Calculated properties

## monoclinic O5PbSr4 (No. 11)
an optimally tuned hybrid (PBE-based) results
SR exact-exchange weight from optimal tuning: 27.5 %
quadratic spread of the Wannier function used to tune the functional: 1.33 Å²

## tetragonal Br2Cu2F4Sn (No. 139)
r2SCAN+rVV10 results
net magnetization: 0.00 μB per atom

## rhombohedral Ac3AsRb2S4 (No. 166)
r2SCAN+rVV10 results
mean atomic volume: 32.6 A^3/atom

## thortveitite-type Mn2O7P2 (No. 12)
r2SCAN+U results
density ρ: 3.71 g/cc
measured: density 3.707 g/cm³

## monoclinic F12Ge5 (No. 14)
r2SCAN+rVV10 results
enthalpy of formation: -2.35 eV atom⁻¹

## LiYGe (Pnma), no spin
HSE06 results
mean atomic volume: 20.0 A^3/atom

## rhombohedral Ir3K2Te6 (No. 148)
r2SCAN+rVV10 results
mean atomic volume: 29.7 A^3/atom

## TlAgZr2Se5 (P21/m)
r2SCAN+rVV10 results
density ρ: 6.07 g/cc
decomposition energy (negative if stable): 39 meV/atom
cohesive energy (E_coh): 4.57 eV atom⁻¹

## CsV(SO4)2 (P-3)
r2SCAN+U results
remark: the magnetic order is undecided
largest local moment: 1.58 Bohr magnetons
net magnetization: 0.13 T
energy of the lowest non-ferromagnetic order relative to the ferromagnetic state: 0.0 meV per magnetic atom

## monoclinic CrNiO6Pr2 (No. 14)
r2SCAN+U results
remark: 4f moments left out
largest local moment: 1.76 Bohr magnetons
net magnetization: 0.40 T
energy of the lowest non-ferromagnetic order relative to the ferromagnetic state: 12 meV per magnetic atom

## orthorhombic BMnTa (No. 63)
r2SCAN results
net magnetization: 0.00 μB per atom

## cubic AcBa2BiO6 (No. 225)
r2SCAN results
net magnetization: 0.00 μB per atom

## cubic AsBa2O6Y (No. 225)
r2SCAN results
net magnetization: 0.00 μB per atom

## double perovskite InO6SbSr2
r2SCAN results
ion-clamped dielectric constant (r²SCAN): 3.94

## orthorhombic Ag2GeS3 (No. 36)
PBE results
mean atomic volume: 23.0 A^3/atom
measured: volume 22.06 Å³/atom (diffraction)

## tetragonal Al8CaCu4 (No. 139)
r2SCAN results
enthalpy of formation: -0.29 eV atom⁻¹

## tetragonal Co8P (No. 139)
a learned potential results
relative energy of the lowest competing CSP structure (this crystal = 0, both MLIP-relaxed): -43 meV/atom

## rhombohedral LiS2V (No. 166)
r2SCAN results
mean atomic volume: 15.9 A^3/atom
measured: LiS2V (P-3m1): volume 15.19 Å³/atom (diffraction)

## orthorhombic AlF8LiMg2 (No. 35)
r2SCAN results
enthalpy of formation: -3.73 eV atom⁻¹

## hexagonal Ag2CaP2Sr (No. 194)
HSE06 results
calculated minimum direct band gap: 0.61 eV
density ρ: 5.03 g/cc
decomposition energy (negative if stable): 36 meV/atom

## rhombohedral Hf2O6SrZn (No. 146)
HSEsol results
enthalpy of formation: -3.10 eV atom⁻¹

## tetragonal CsFeO2 (No. 122), double counting: following, kelvin: 1200
PBEsol+DMFT at 1200 K, paramagnetic results
DMFT bandgap Eg in the PM phase: 3.8 eV
largest long-time local moment (z component, paramagnetic DMFT): 4.6 Bohr magnetons
largest single-axis instantaneous local moment from dynamical mean-field theory: 4.67 Bohr magnetons

## tetragonal BaF4Pt (No. 140)
PBE results
enthalpy of formation: -2.47 eV atom⁻¹

## monoclinic CCoMnSiSm (No. 12)
PBEsol results
remark: 4f moments left out
largest local moment: 1.14 Bohr magnetons
net magnetization: 0.00 T
absolute value of the spin polarization at EF: 0.0 %
energy of the lowest non-ferromagnetic order relative to the ferromagnetic state: -6 meV per magnetic atom